First-principles data

Mg₂P₂O₇ [No. 14]
functional: MS1
calculated electronic band gap: 6.45 eV

Ru, under biaxial strain of +0.8% in the (0001) plane
functional: hybrid DFT (HSE06)
calculated electronic band gap: 0.00 eV
measured: unstrained Ru (hexagonal, P63/mmc): band gap 0 eV (a metal, no gap)

CaTiF₅ [No. 12], constrained to the CaCrF₅ lattice
functional: DFT (PBEsol)
remark: doubtful: it relaxed to a cell whose proportions differ from the given one's by over 8%
calculated electronic band gap: 0.00 eV

HgCdSeTe [No. 115]
functional: DFT (LDA)
calculated electronic band gap: 0.00 eV

HfNi₆Ge₆ [No. 191], under biaxial strain of +0.75% in the (0001) plane
functional: HSE12s+SOC
calculated electronic band gap: 0.00 eV

KTiSe₂ [No. 15]
functional: DFT (r2SCAN)
calculated electronic band gap: 0.87 eV

Hg₂Mg₃SSe₄ [No. 160]
functional: MS0
calculated electronic band gap: 0.42 eV

WMoSSe₂Te [No. 156], under biaxial strain of -1% in the (0001) plane
functional: rev-vdW-DF2
calculated electronic band gap: 0.00 eV

Rb₂K₂Cd₂SnSi [No. 38]
functional: hybrid DFT (HSE06)
calculated electronic band gap: 0.47 eV

Hg₂MgSTe₂ [No. 119], under biaxial strain of +1% in the (110) plane
functional: hybrid DFT (HSE06)
calculated electronic band gap: 0.90 eV

HgIn4P4Se [R3m], on the lattice of HgIn4P4S
functional: hybrid DFT (HSE06)
calculated electronic band gap: 1.17 eV

BaSnCuSe₃ [No. 11], under biaxial strain of -2% in the (010) plane
functional: hybrid DFT (HSE06)
calculated electronic band gap: 0.00 eV

MgBeSi₂As₄ [No. 82]
functional: LAK
calculated electronic band gap: 1.81 eV

AgCuHgGeTe₄ [No. 82]
functional: DFT (PBEsol)
calculated electronic band gap: 0.00 eV

Ca₄Sn₂S₃O₅ [No. 6], under biaxial strain of -0.5% in the (001) plane
functional: hybrid DFT (HSE06)
calculated electronic band gap: 1.91 eV

Ta₂TiVO₈ [No. 65]
functional: hybrid DFT (HSE06)
remark: doubtful
calculated electronic band gap: 0.79 eV

Li₂InBS₄ [No. 82]
functional: hybrid DFT (HSE06)
calculated electronic band gap: 4.19 eV

In₆GaAsP₂Sb₄ [No. 8]
functional: hybrid DFT (HSE06)
calculated electronic band gap: 0.22 eV

C10HgMn2O10 [P-1], +3% biaxial strain in the (010) plane
functional: SCAN+rVV10
calculated electronic band gap: 3.09 eV

Cs₂CaMn₂Te₄ [No. 12]
functional: DFT (PBEsol)
calculated electronic band gap: 1.05 eV

Mn₂AlB₂ MAB phase [No. 65], under biaxial strain of -1.2% in the (001) plane
functional: hybrid DFT (HSE06)
calculated electronic band gap: 0.00 eV
measured: unstrained Mn2AlB2 (Cmmm): band gap 0 eV (metallic, no gap)

PdAu₂AgIn₂ [No. 160]
functional: HSEsol
calculated electronic band gap: 0.00 eV

β-Zn₂V₂O₇ [No. 12]
functional: DFT (r2SCAN)
calculated electronic band gap: 2.31 eV

Si₂H₄O₂SSe [No. 7], constrained to the Ge₂H₄O₂SSe lattice
functional: rVV10
calculated electronic band gap: 2.85 eV

Ba4PbSeI2 [P2/m], -4.5% biaxial strain in the (001) plane
functional: WC
calculated electronic band gap: 0.00 eV

SrCaIrAuIn₄ [No. 1], under biaxial strain of -1% in the (001) plane
functional: hybrid DFT (HSE06)
calculated electronic band gap: 0.00 eV

Ge₂SiN₄ [No. 122], uniaxially strained by +2% along [001]
functional: GW (G₀W₀@r2SCAN)
calculated electronic band gap: 4.54 eV

Sc₃AsSeS [No. 44]
functional: HSE12s
calculated electronic band gap: 0.00 eV

Cd₅Li₄ [No. 139]
functional: DFT (r2SCAN)
calculated electronic band gap: 0.00 eV

HfTi2P4 [Immm]
functional: PBEsol+DMFT
calculated electronic band gap: 0.00 eV

CoPt₃Al₁₂ [No. 123], under biaxial strain of -2.25% in the (001) plane
functional: WC
calculated electronic band gap: 0.00 eV

PbCd₂SeTe₂ [No. 156]
functional: PBE0
calculated electronic band gap: 2.00 eV